Simulation summary

AlPN2 (P3m1)
functional: DFT (LDA)
density of states N(E) averaged over approximately E_F ± 0.4 eV: 0.156 states/eV per atom

InGaPSb (Pmm2)
functional: MACE-MPA-0 (machine-learned potential)
lowest zone-centre optic mode frequency (negative when imaginary): 62.42 cm⁻¹

WSSe, 2D form
functional: DFT-PBEsol
remark: without LO-TO splitting
maximum zone-center phonon frequency (no LO-TO splitting): 406 cm⁻¹

Ti2MoWCN (Imm2)
functional: LDA (VWN)
calculated VBM–CBM gap: 0.00 eV

Cu6SeS5 (P3m1)
functional: PET-OMat-S (machine-learned potential)
remark: without LO-TO splitting
maximum zone-center phonon frequency (no LO-TO splitting): 426 cm⁻¹

SnZrBi2Br2, 2D form
functional: LDA (VWN)
remark: doubtful
density of states N(E) averaged over approximately E_F ± 0.2 eV: 0.500 states/eV per atom

MoP2 (C2/m), -2% uniaxial strain along [010]
functional: DFT-PBEsol
unit-cell edge length a: 8.459 Å
b: 3.064 Å
c: 7.483 Å
volumetric mass density: 6.190 g cm⁻³
⟨d_NN⟩: 2.374 Å
min. P–1NN distance: 2.194 Å
lab value: MoP2 (C2/m): c = 7.472 Å (X-ray diffraction, on the paper's own axes)

D022 TaAl3 (I4/mmm), -1% uniaxial strain along [001]
functional: PET-OMat-S (machine-learned potential)
remark: without LO-TO splitting
maximum zone-center phonon frequency (no LO-TO splitting): 347 cm⁻¹

ScYN2 (I4_1/amd), on the lattice of ScInN2
functional: DFT-PBEsol
calculated VBM–CBM gap: 0.00 eV

AlInSb2 (P-4m2), +0.75% uniaxial strain along [001]
functional: DFT (LDA)
cell volume per atom: 31.2 Å³ per atom

GaAlNP (P3m1), +0.8% biaxial strain in the (0001) plane
functional: PBE+D3(BJ)
strain-induced change in total energy: 1.355 meV/atom
mean in-plane stress σ_∥ (positive = tensile): 1.832 GPa

BiAlPAs (P3m1)
functional: PET-OMAD-S (machine-learned potential)
single-crystal elastic constant C11: 68.63 GPa
single-crystal elastic constant C12: 28.57 GPa
single-crystal elastic constant C13: 33.68 GPa
single-crystal elastic constant C33: 67.73 GPa
single-crystal elastic constant C44: -19.96 GPa